First-principles data

At the DFT (r2SCAN) level, Au$_{3}$NaTe$_{4}$Ti (P$\bar{4}$3m, no. 215) shows a volume of 30.3 Å³ per atom.
At the r2SCAN+D3(BJ) level, GaTe (R-3m) (+1.5% uniaxial strain along [11-20]) shows an energy relative to the unstrained cell of 1.449 meV/atom and a uniaxial stress, positive in tension of 1.002 GPa.
At the DFT (r2SCAN) level, NbNi$_{2}$Ti$_{3}$ (Fmm2, no. 42) shows a lowest optical phonon at the zone centre (negative if imaginary) of 137.2 cm⁻¹.
According to DFT (r2SCAN), Br$_{2}$Cl$_{4}$HfNa$_{2}$ (I4/m, no. 87) has a formation energy of -1.99 eV per atom.
At the DFT-PBEsol level, Al$_{2}$Sc (P6$_{3}$/mmc, no. 194) shows a phonon-limited resistivity at 300 K of 18.8 μΩ cm.
At the hybrid DFT (HSE06) level, BeHg$_{4}$S$_{4}$Te (Imm2, no. 44) shows a volume of 24.9 Å³ per atom.
According to DFT (LDA), BaGeIrO$_{6}$ (P312, no. 149) (remark: not the ground state) has a magnetic moment of 0.05 μB per atom.
According to DD-r2SCANH, AlBrS (C2/m, no. 12) (using the AlSCl cell parameters) has a theoretical band gap of 5.22 eV.
According to DFT (LDA), Mn$_{3}$Ni$_{2}$ (P4/mmm, no. 123) (remark: doubtful) has a density of states within about 0.2 eV of the Fermi level of 1.133 states/eV per atom, a spin polarisation near the Fermi level of -13.74 % and a largest spin moment on one atom of 3.288 μB.
At the r2SCAN+D3(BJ) level, CaO$_{2}$Sr (I4$_{1}$/amd, no. 141) shows a static dielectric constant of 18.9.
According to HISS, B$_{2}$GaP$_{2}$Sb (P3m1, no. 156) has a lowest optical phonon at the zone centre (negative if imaginary) of 95.69 cm⁻¹.
At the r2SCAN+D3(BJ) level, 1T-PtS2 (P-3m1) shows a volume of 18.5 Å³ per atom. Experimentally, PtS2 (P-3m1) has a volume of 18.26 Å³/atom (diffraction).
According to hybrid DFT (HSE06), C$_{3}$GePb$_{3}$Sn (Cm, no. 8) has a density of states within about 0.4 eV of the Fermi level of 0.044 states/eV per atom.
At the DFT-PBEsol level, Hf3WAl2 (P-3m1) shows a bulk modulus of 147 GPa.
At the hybrid DFT (HSE06) level, AuBa$_{2}$P (R3m, no. 160) shows a theoretical band gap of 1.28 eV.
According to DFT (r2SCAN), In3AlN4 (R3m) has a formation energy of -0.37 eV per atom.
At the MVS level, MgSe$_{6}$Sr$_{5}$ (C2/m, no. 12) (remark: doubtful) shows an electron effective mass of 0.41 electron masses.
At the DFT-PBEsol level, CoLu$_{2}$Ni$_{3}$ (R$\bar{3}$m, no. 166) shows a transverse speed of sound in a polycrystal of 2.288 km/s and an elastic Debye temperature of 316.6 K.
According to hybrid DFT (HSE06), AlAs$_{4}$In$_{4}$P (Imm2, no. 44) (+3% uniaxial deformation along [100]) has a lowest optical phonon at the zone centre (negative if imaginary) of 49.01 cm⁻¹.
According to r2SCAN+SOC, VCuAl2 (P4/mmm) (on the lattice of VPtAl2) has a density of states within about 0.2 eV of the Fermi level of 0.385 states/eV per atom and a mean Fermi velocity of 3.983 10⁵ m/s.
According to hybrid DFT (HSE06), AgGaO$_{8}$Se$_{2}$ (C2/m, no. 12) has a volume of 14.2 Å³ per atom.
According to DFT (r2SCAN), hexagonal NW (P$\bar{6}$m2, no. 187) (under +1.8% shear between [1$\bar{1}$00] and [11$\bar{2}$0]) has a mean distance to the nearest neighbour of 2.185 Å, a shortest distance from W to its first shell of neighbours of 2.185 Å and a longest distance from W to its first shell of neighbours of 2.198 Å.
According to optB88-vdW, WPdNi4 (F-43m) has a formation energy of -0.07 eV per atom.
At the evGW0@PBEsol level, BiK$_{2}$Te$_{4}$Y (P2/m, no. 10) shows a theoretical smallest direct gap of 2.425 eV.